[DFT-PBEsol] fluorite-type PtGa2 in Fm-3m, +1% biaxial strain in the (110) plane: mean density of states in a window of roughly ±0.2 eV centred on EF = 0.383 states/eV per atom, Fermi-surface average of vF = 10.40 10⁵ m/s, ħω_p (directional average) = 8.231 eV, bulk resistivity × MFP, directional mean = 8.106 10⁻¹⁶ Ω m², mean in-plane stress (negative in compression) = 1.058 GPa
[DFT-PBEsol] δ-TiH2 in No. 225: mean density of states in a window of roughly ±0.2 eV centred on EF = 0.561 states/eV per atom, Fermi-surface average of vF = 1.952 10⁵ m/s, ħω_p (directional average) = 2.949 eV, bulk resistivity × MFP, directional mean = 10.65 10⁻¹⁶ Ω m²
[revPBE] rock-salt ZrC, shear strain of +1.12% between the [110] and [001] directions: mean density of states in a window of roughly ±0.2 eV centred on EF = 0.155 states/eV per atom, Fermi-surface average of vF = 5.510 10⁵ m/s, ħω_p (directional average) = 3.172 eV, bulk resistivity × MFP, directional mean = 31.72 10⁻¹⁶ Ω m², elastic strain energy = 0.800 meV atom⁻¹, shearing stress (τ) = 1.726 GPa
[DFT-PBE] PbS in P42/mmc: mean density of states in a window of roughly ±0.2 eV centred on EF = 0.621 states/eV per atom, Fermi-surface average of vF = 3.251 10⁵ m/s
[DFT (LDA)] B1 ScS: mean density of states in a window of roughly ±0.2 eV centred on EF = 0.479 states/eV per atom, Fermi-surface average of vF = 7.839 10⁵ m/s
[DFT-PBEsol] rock-salt TaC in Fm-3m, at 12 GPa: mean density of states in a window of roughly ±0.2 eV centred on EF = 0.301 states/eV per atom, Fermi-surface average of vF = 9.875 10⁵ m/s, ħω_p (directional average) = 8.475 eV, bulk resistivity × MFP, directional mean = 6.814 10⁻¹⁶ Ω m² [experimental value: TaC (Fm-3m) at ambient pressure: plasma energy 7.9 eV (fit to optical phase data)]
[DFT-PBEsol] strontium nitride (Sr2N) in No. 166, using the Ca2N cell parameters: mean density of states in a window of roughly ±0.2 eV centred on EF = 0.366 states/eV per atom, Fermi-surface average of vF = 4.084 10⁵ m/s, arithmetic mean of the Voigt and Reuss shear moduli = 14.54 GPa, VRH Young's modulus = 40.27 GPa, elastic stiffness constant C11 = 110.8 GPa, elastic stiffness constant C12 = 47.70 GPa
[DFT-PBE] BaAg2As2 in I4/mmm, on the lattice of BaPd2As2: mean density of states in a window of roughly ±0.2 eV centred on EF = 0.354 states/eV per atom
[rev-vdW-DF2] alpha-Ta2C in No. 164, at 6 GPa: mean density of states in a window of roughly ±0.2 eV centred on EF = 0.237 states/eV per atom
[DFT-PBEsol] Pt in Fm-3m, -3% biaxial strain in the (001) plane: mean density of states in a window of roughly ±0.2 eV centred on EF = 1.712 states/eV per atom, Fermi-surface average of vF = 4.347 10⁵ m/s, ħω_p (directional average) = 9.092 eV, ħω_p,ab = 9.189 eV, ħω_p,c = 8.895 eV, bulk resistivity × MFP, directional mean = 3.507 10⁻¹⁶ Ω m² [experimental value: unstrained Pt (Fm-3m): plasma energy 5.1 eV, plasma energy 5.15 eV (Drude fit by eye to infrared optical constants)]
[DFT (LDA)] purple plague (AuAl2) in No. 225, under biaxial strain of +1% in the (001) plane: mean density of states in a window of roughly ±0.2 eV centred on EF = 0.301 states/eV per atom, Fermi-surface average of vF = 10.80 10⁵ m/s, elastic strain energy = 1.425 meV atom⁻¹, mean in-plane stress (negative in compression) = 1.347 GPa
[DFT-PBEsol] niobium ruthenium silicide (NbRuSi) in No. 216, using the VRuSi cell parameters: mean density of states in a window of roughly ±0.2 eV centred on EF = 1.047 states/eV per atom, Fermi-surface average of vF = 3.672 10⁵ m/s
[DFT (r2SCAN)] rock-salt TiC in Fm-3m, -0.8% biaxial strain in the (110) plane: mean density of states in a window of roughly ±0.2 eV centred on EF = 0.130 states/eV per atom, ħω_p (directional average) = 3.822 eV, bulk resistivity × MFP, directional mean = 23.30 10⁻¹⁶ Ω m², elastic strain energy = 2.310 meV atom⁻¹, mean in-plane stress (negative in compression) = -4.693 GPa
[RPBE] molybdenum zirconium titanium nitride (MoZrTiN3) in No. 107: mean density of states in a window of roughly ±0.2 eV centred on EF = 0.493 states/eV per atom
[PW91] HfNbCN in No. 156: mean density of states in a window of roughly ±0.2 eV centred on EF = 0.177 states/eV per atom, Fermi-surface average of vF = 4.651 10⁵ m/s
[DFT (r2SCAN)] NbMoCSi in No. 156: mean density of states in a window of roughly ±0.2 eV centred on EF = 0.671 states/eV per atom, Fermi-surface average of vF = 2.742 10⁵ m/s, ħω_p (directional average) = 3.502 eV, ħω_p,ab = 3.444 eV, ħω_p,c = 3.614 eV, bulk resistivity × MFP, directional mean = 12.40 10⁻¹⁶ Ω m²
[DFT-PBEsol] rock-salt NbC in No. 225, under biaxial strain of +2% in the (001) plane: mean density of states in a window of roughly ±0.2 eV centred on EF = 0.375 states/eV per atom, Fermi-surface average of vF = 7.962 10⁵ m/s, ħω_p (directional average) = 7.390 eV, ħω_p,ab = 7.350 eV, ħω_p,c = 7.469 eV, bulk resistivity × MFP, directional mean = 7.242 10⁻¹⁶ Ω m²
[LDA (VWN)] Li-Rh-In compound LiRhIn2 in No. 225: mean density of states in a window of roughly ±0.2 eV centred on EF = 0.367 states/eV per atom, Fermi-surface average of vF = 9.051 10⁵ m/s
[DFT-PBE] Co-Pt-Ni-Al compound CoPtNiAl3 in No. 99: mean density of states in a window of roughly ±0.2 eV centred on EF = 0.487 states/eV per atom
[DFT-PBEsol] tantalum niobium carbide (TaNbC) in No. 156, using the TaNbN cell parameters: mean density of states in a window of roughly ±0.2 eV centred on EF = 0.354 states/eV per atom, Fermi-surface average of vF = 3.491 10⁵ m/s, ħω_p (directional average) = 3.230 eV, ħω_p,ab = 3.199 eV, ħω_p,c = 3.292 eV, bulk resistivity × MFP, directional mean = 21.70 10⁻¹⁶ Ω m²
[DFT (r2SCAN)] CaPd2As2 in I4/mmm: mean density of states in a window of roughly ±0.2 eV centred on EF = 0.363 states/eV per atom
[DFT (LDA)] zinc-blende FeN in F-43m: mean density of states in a window of roughly ±0.2 eV centred on EF = 0.630 states/eV per atom, Fermi-surface average of vF = 3.779 10⁵ m/s
[DFT-PBEsol] hcp Hf in P63/mmc, +1% biaxial strain in the (0001) plane: mean density of states in a window of roughly ±0.2 eV centred on EF = 0.782 states/eV per atom, Fermi-surface average of vF = 4.023 10⁵ m/s, ħω_p (directional average) = 4.298 eV, ħω_p,ab = 4.268 eV, ħω_p,c = 4.357 eV, bulk resistivity × MFP, directional mean = 13.28 10⁻¹⁶ Ω m²
[DFT-PBE] Li-In compound Li3In2 in No. 166, shear strain of +4.5% between the [1-100] and [0001] directions: mean density of states in a window of roughly ±0.2 eV centred on EF = 0.217 states/eV per atom, elastic strain energy = 2.297 meV atom⁻¹, shearing stress (τ) = 0.909 GPa, ħω_p (directional average) = 5.383 eV, bulk resistivity × MFP, directional mean = 16.93 10⁻¹⁶ Ω m²